DFT results

Compound; Symmetry; Case; Theory; Remark; Result; experimental value
trigonal AlGeO3; P-31m, No. 162; -; hybrid DFT (HSE06); -; theoretical band gap 5.04 eV; -
LuNiO3; P21/c; -; r2SCAN+U; -; V/N 10.3 Å³/atom; volume = 10.31 Å³/atom (diffraction)
rhombohedral Ba2AsCl; R-3m, No. 166; (10-17) surface; DFT (r2SCAN); -; γ_surf 0.36 J m-2; -
monoclinic NiV2O6; C2/m, No. 12; -; r2SCAN+U; -; B0 65 GPa; -
rhombohedral Nb3N2; R-3c, No. 167; temperature: 300, mass of: N, mass: 56.0; Boltzmann equation in r2SCAN+rVV10, with N's mass set to 56; "without scattering by electrons; metallic, and in good metals electrons carry most of the heat; the lattice part leaves out scattering by electrons, so may be too high"; "κl,b (300 K, BTE, r2SCAN, mass substitution on one element) 29.04 W/m·K; c-axis lattice thermal conductivity at room temperature from the Boltzmann transport equation in r2SCAN with the atomic mass of one element altered 32.51 W/m·K"; -
BaSrCoN2; C2/m; -; DFT (r2SCAN); without scattering by spins; "r2SCAN-BTE κl ∥ a at room temperature 2.94 W/m·K; r2SCAN lattice thermal conductivity κL in the b direction at room temperature from the phonon Boltzmann equation 4.00 W/m·K; lattice contribution to the c-axis thermal conductivity at room temperature from Boltzmann transport theory at the r2SCAN level 3.26 W/m·K; average LTC at room temperature excluding isotope scattering, from r2SCAN Boltzmann transport calculations 3.81 W/m·K; r2SCAN-BTE phonon thermal conductivity at room temperature, maximised over all directions 4.67 W/m·K"; -
monoclinic ZrSnO4; P2/c, No. 13; -; PBE0; -; V/N 12.1 Å³/atom; -
rhombohedral Y3ZrO6; R-3, No. 148; (21-34) surface; r2SCAN+rVV10; -; γ_surf 1.26 J m-2; -
trigonal Ba3ZnNb2O9; P-3m1, No. 164; -; DFT (r2SCAN); -; high-frequency dielectric constant ε∞ (r2SCAN) 4.73; -
tetragonal DyB2C2; P4/mbm, No. 127; -; DFT (PBEsol); -; V/N 9.9 Å³/atom; volume = 10.11 Å³/atom (diffraction)
orthorhombic LaScO3; Pnma; wavelength: 589; HSE06 with independent particles, at long wavelengths; -; "static refractive index (HSE06, independent-particle approximation) 2.01; long-wavelength birefringence in the independent-particle approximation with HSE06 bands 0.031"; LaScO3 (Pnma): refractive index = 2.15 (film, ellipsometry at 400 nm)
hexagonal Y5Sb3; P63/mcm, No. 193; -; DFT (r2SCAN); -; B0 70 GPa; -
monoclinic Ag2MgSiTeS3; Cm, No. 8; (010) surface; DFT (r2SCAN); -; γ_surf 0.47 J m-2; -
orthorhombic La2In3Sn3; Pmmm, No. 47; -; DFT (r2SCAN); -; net magnetization 0.00 μ_B/atom; -
Bi2Al4O9; Pbam; -; the Bethe-Salpeter equation (on r2SCAN's bands); -; "S1 exciton binding energy (BSE) 0.437 eV; singlet–triplet energy gap ΔEST 198.8 meV; energy of the first non-dark singlet exciton relative to the lowest singlet 278 meV"; -
Pt; Fm-3m; -; Eliashberg theory (on r2SCAN's linear response, with PBEsol's spin-orbit correction); -; "λ⟨ω²⟩ 84.5 meV²; logarithmic moment ω_log of the Eliashberg spectral function at the r2SCAN level, after any spin-orbit correction 10.2 meV"; -
tetragonal NdSeF; P4/nmm, No. 129; -; hybrid DFT (HSE06); 4f levels left out; theoretical smallest direct gap 1.75 eV; -
rhombohedral TaNi4Al3; R-3m, No. 166; -; DFT (r2SCAN); -; net magnetization 0.00 μ_B/atom; -
orthorhombic SrZnO2; Pnma, No. 62; temperature: 300; Boltzmann equation in PET-MAD, on a structure that the potential relaxed and DFT didn't; -; "relative coherence contribution to the lattice thermal conductivity at room temperature (BTE, machine-learned potential) 6.47 %; 4-phonon scattering normalised by total scattering for heat-transporting modes at room temperature (phonon Boltzmann equation, MLFF) 5.3 %; MLIP-BTE mean free path Λ50 at 50% thermal conductivity accumulation at room temperature 20.4 nm; κph(300 K) along a from Boltzmann transport with a machine-learned force field 5.25 W/m·K; lattice thermal conductivity along the b axis at room temperature from the Boltzmann transport equation with a machine-learning potential 6.80 W/m·K; lattice thermal conductivity along [001] at room temperature obtained by solving the BTE with MLIP force constants 3.51 W/m·K"; -
skutterudite LaFe4As12; -; -; DFT (r2SCAN); -; V/N 16.9 Å³/atom; -
monoclinic BiO2; C2/c, No. 15; -; r2SCAN+U+rVV10; -; "modulus of rigidity 52 GPa; elastic modulus 132 GPa"; -
Th6MnHg2; P-62m; -; DFT (r2SCAN); -; "density 12.13 g/cm³; cohesive energy of the solid 4.52 eV atom⁻¹; density of states at the Fermi level 1.09 per eV per atom"; -
FeAg; P4/mmm; -; DFT (r2SCAN); -; E_form 0.39 eV atom⁻¹; -
monoclinic Ti8ON3; P2/m, No. 10; -; DFT (r2SCAN); -; "modulus of rigidity 114 GPa; elastic modulus 288 GPa"; -
CsPrS2; R-3m; -; DFT (r2SCAN); -; B0 41 GPa; -
rhombohedral Ba2LuBiO6; R-3, No. 148; -; DFT (r2SCAN); without LO-TO splitting; ω_max(Γ) 687 cm-1; -
hexagonal La5NiPb3; P63/mcm, No. 193; -; r2SCAN, intrinsic part, bands filled at 300 K; without its moments; "SHC for spin along the spin-current direction (r2SCAN) 187 ħ/e S/cm; spin Hall conductivity (r2SCAN) -167 ħ/e S/cm"; -
rhombohedral Ba2SrTeO6; R-3, No. 148; (10-14) surface; DFT (r2SCAN); -; γ_surf 1.12 J m-2; -
hexagonal Ti3Se4; P63/m, No. 176; -; DFT (r2SCAN); -; net magnetization 0.01 μ_B/atom; -
rhombohedral MnTiO3; R3c, No. 161; -; r2SCAN+U; -; "MFP above which phonons contribute half of κL at room temperature from the Boltzmann transport equation with r²SCAN+U 39.4 nm; Γ_4ph/Γ_total of heat-carrying phonons at room temperature (r2SCAN+U, BTE) 5.5 %; gain in phonon thermal conductivity at room temperature with a single isotope per element (r2SCAN with a Hubbard U) 0.17 %"; -
trigonal Gd2HgO4; P-3m1, No. 164; temperature: 300; Boltzmann equation in the hybrid HSE06; -; "average phonon linewidth as a percentage of frequency at room temperature from a BTE calculation at the HSE06 level 2.36 %; off-diagonal fraction κOD/κL at room temperature from phonon Boltzmann transport at the HSE06 level 2.37 %"; -
monoclinic HgSnS3; P21/m, No. 11; -; HSE06 with spin-orbit coupling where it matters, averaged at 300 K, over all directions; -; direction-averaged hole mass from HSE06 0.43 m0; -